[DFT-r2SCAN] trigonal tellurium: lowest zone-centre optic mode frequency (negative when imaginary) = 81.62 cm⁻¹
[PW91] FeCoZnSi (F-43m), at 6 GPa: magnetic moment = 0.81 μB per atom
[PBE+D4] tetragonal CuS (copper(II) sulphide) (P4_2/mmc), -3% uniaxial strain along [110]: DOS near EF (about ±0.2 eV) = 0.385 states/eV per atom, Fermi-surface average of vF = 6.264 10⁵ m/s, energy relative to the unstrained structure = -0.169 meV/atom, σ_uniaxial (tensile > 0) = 0.094 GPa
[DFT-PBEsol] Na3AgO3 (P42/mnm): density = 3.713 g/cm^3, nearest-neighbor distance averaged over all atoms = 2.108 Å, unit-cell parameter a = 9.485 Å, c-axis lattice parameter = 4.471 Å, average nearest-neighbor distance at the 4-coordinate Ag site = 2.010 Å
[DFT (LDA)] Si (elemental silicon): G_Hill = 65.50 GPa, Young's modulus E in the Hill approximation = 160.3 GPa, C11 = 163.5 GPa, C12 = 63.33 GPa, C44 = 78.36 GPa; vs expt.: shear modulus 68.9 GPa, Young's modulus 169 GPa (diamond, 298 K, in the (111) plane), C11 165.7 GPa (diamond cubic, single crystal, 300 K, picosecond acoustics phonon imaging), C12 64 GPa (single crystal, 300 K), C44 80 GPa (cubic)
[DFT (LDA)] trigonal InAl4GaN6 (P3m1), +2% biaxial strain in the (10-10) plane: electron effective mass = 0.31 m₀
[DFT-PBEsol] monoclinic Na2H2OTe (Pm), -2% uniaxial strain along [010]: largest Na–ligand distance in the first coordination shell = 2.633 Å, average Poisson strain = 0.444 %
[DFT-r2SCAN] tetragonal ReMoO6 (P4/nmm), -4.5% biaxial strain in the (001) plane: relative change in the (001) interplanar spacing = 15.71 %
[DFT (LDA)] hexagonal WS2 (tungsten(IV) sulfide) (P6_3/mmc), on the lattice of WSe2: G_Hill = 27.44 GPa, Young's modulus E in the Hill approximation = 62.18 GPa, C11 = 187.7 GPa, C12 = 42.37 GPa, C13 = -4.36 GPa; vs expt.: WS2 (P63/mmc): Young's modulus 302.4 GPa (monolayer)
[HSEsol] monoclinic Pb3ZrSn2O9 (Cm), on the lattice of Pb3ZrTi2O9: calculated band gap = 3.55 eV
[PET-MAD-S 1.6 (machine-learned potential)] Sc3GaN4 (P4/mmm): lowest zone-centre optic mode frequency (negative when imaginary) = 10.39 cm⁻¹
[DFT (LDA)] gray tin (elemental tin): Poisson's ratio (Voigt–Reuss–Hill average) = 0.279, Vickers hardness (empirical model) = 3.578 GPa, polycrystalline P-wave velocity = 3.632 km s⁻¹, transverse wave speed cT in a polycrystalline solid = 2.010 km s⁻¹, Debye characteristic temperature from elastic data = 206.6 K; vs expt.: Debye temperature 210 K (gray, calorimetric, low-temperature limit); Sn (I41/amd): Vickers hardness 5 kgf/mm² (typical value), longitudinal speed of sound 3.32 km/s (293 K, isotropic solid), transverse speed of sound 1.67 km/s (293 K, isotropic solid); Sn (tetragonal, I41/amd): Poisson's ratio 0.33 (298 K)